MACE-MPA-0 (machine-learned potential) gives Zn substituting for Ni in Ni3Pb2S2 (R-3m) (1 in 12) a ΔE_sub of 1.05 eV.
HSE06 predicts that the (1 1 0) surface of CuGaY2 (P4/mmm) (thickness t = 7.3 Å) has a DOS within ~0.2 eV of E_F of 0.563 states/eV per atom.
PBEsol predicts that BiCsSTe (R3m) has a VRH shear modulus G of 17.32 GPa, a modulus of elasticity (Hill average) of 44.15 GPa, an elastic tensor component C11 of 56.12 GPa, an elastic tensor component C12 of 17.25 GPa, an elastic tensor component C13 of 22.42 GPa and an elastic tensor component C33 of 57.68 GPa.
MACE-MPA-0 (machine-learned potential) predicts that CdHgSe7TeZn6 (Cm) has a ΔE_f of -0.60 eV atom⁻¹.
MS1 predicts that the point defect Cu_Co in Al5Co (I4/mcm) (substituted fraction x = 1/4) (remark: doubtful: it includes the strain energy of another functional's geometry) has a ΔE_sub of 1.03 eV.
HSE06 predicts that the (10-10) surface of CsMnBr3 (P63/mmc) (19.6 Å film) (remark: not the ground state) has an E_surf of 0.08 J m⁻².
HSE06 predicts that the point defect Au_Co in CoHfSi (Pnma) (substituted fraction x = 1/8) has a DOS within ~0.4 eV of E_F of 0.440 states/eV per atom.
HISS predicts that the point defect Te_Ge in alpha-cristobalite germanium oxide (substituted fraction x = 1/8) has a calculated largest energy gap near the Fermi level of 5.168 eV and a calculated electronic gap between occupied and empty levels of 5.168 eV. Experimentally, undoped GeO2 (rutile, P42/mnm) has a band gap of 4.68 eV (10 K, optical absorption).
LDA (VWN) predicts that Mn4MoTi (F-43m) has a DOS within ~0.4 eV of E_F of 1.462 states/eV per atom.
PET-OMAD-S (machine-learned potential) gives Ga5N2As2Sb (Cm) a ΔE_f of -0.13 eV atom⁻¹.
r2SCAN gives BaCa3O12Ti2Zr2 (R3m) a density ρ of 4.604 g/cm3, a mean NN distance of 2.073 Å, a lattice constant a of 5.662 Å, a unit cell dimension c of 28.36 Å and an average distance d_avg from Ca to the 12 nearest atoms of 2.847 Å.
r2SCAN gives the (1 0 0) surface of AlBiO4 (Cmmm) (thickness t = 6.5 Å) a calculated minimum vertical band gap of 0.348 eV.
PBEsol predicts that the (11-20) surface of MgCd3S3Se (P3m1) (10.4 Å film) has an ionization potential (IP) of 5.95 eV.
r2SCAN predicts that the neutral point defect V_Te (site 1 of 5) in Hg2SeTe5Zn4 (P3m1) (calculated in a cell of 36 atoms) has an average outward relaxation of the first-neighbor shell around the defect of -0.035 Å and a maximum host-atom displacement Δr_max of 1.238 Å.
LDA gives a neutral Ta interstitial in K3Ta2PbO9 (P-3m1) (30-atom cell, from the pure elements) (remark: doubtful: it includes the strain energy of another functional's geometry) an E_form of -6.11 eV.
r2SCAN predicts that the (010) surface of ZrCoSi (P21/m) (7.5 Å film) has a DOS within ~0.2 eV of E_F of 0.734 states/eV per atom.